formula & space group & system & method & remark & result & lab value \\
\hline
Ba$_{2}$SrSn$_{2}$O$_{7}$ & I4/mmm & under 10 GPa pressure & HSE06 & - & lattice constant a 4.022 Å; lattice constant c 20.89 Å; density 6.995 g/cm³; mean distance to the nearest neighbour 2.165 Å & - \\
In$_{2}$AlSb$_{3}$ & Imm2 & - & PBEsol & doubtful: the gap is so narrow that the bands may be inverted & hole mass (harmonic mean over directions) 0.044 m_e & - \\
CrCu2 & Pnma & - & PBEsol & not the ground state; doubtful; without LO-TO splitting & highest zone-center phonon 299 cm⁻¹ & - \\
MoPd$_{4}$Ag & Pmmm & -1.2% (010) biaxial strain & PBEsol & - & volume 14.7 Å³ per atom & - \\
Co$_{5}$AlCu & I4mm & +1.6% (001) biaxial strain & MACE-MPA-0 (machine-learned potential) & - & energy relative to the unstrained cell 0.796 meV/atom; mean in-plane stress, positive in tension 0.558 GPa & - \\
SnZn4SSe4 & R3m & - & r2SCAN+rVV10 & - & density 6.185 g/cm³; mean distance to the nearest neighbour 2.651 Å; lattice constant a 3.803 Å; lattice constant c 46.83 Å; mean distance from the Zn site to its 6 nearest neighbours 2.656 Å & - \\
ordered GaI$_{0.5}$Br$_{0.5}$ & C2/m & -1.6% (001) biaxial strain & PET-MAD-S 1.6+D3(BJ) (machine-learned potential) & - & energy relative to the unstrained cell 2.811 meV/atom; mean in-plane stress, positive in tension -0.840 GPa & - \\
Ru2GeSi & P21 & - & r2SCAN & - & density 9.181 g/cm³; mean distance to the nearest neighbour 2.412 Å; lattice constant a 4.776 Å; lattice constant b 4.785 Å; lattice constant c 4.794 Å; β of the conventional cell 90.99 ° & - \\
Hf$_{2}$Rh$_{6}$C & Fm$\bar{3}$m & - & vdW-DF-cx & doubtful: it includes the strain energy of another functional's geometry & formation energy -0.74 eV per atom & - \\
VRh & P4/mmm & ε = +2% along [100], all other strain components zero & r2SCAN & - & density of states within about 0.2 eV of the Fermi level 1.078 states/eV per atom; mean Fermi velocity 4.369 10⁵ m/s; energy relative to the unstrained cell 6.947 meV/atom; uniaxial stress, positive in tension 8.024 GPa & - \\
Bi-IV & - & [010] axis strained uniaxially by -3% & PBEsol & - & volume 30.6 Å³ per atom & unstrained Bi (R-3m): volume = 35.38 Å³/atom (diffraction) \\
In$_{4}$AlAsSb$_{4}$ & R3m & - & PET-OMat-S (machine-learned potential) & - & bulk modulus 40 GPa & - \\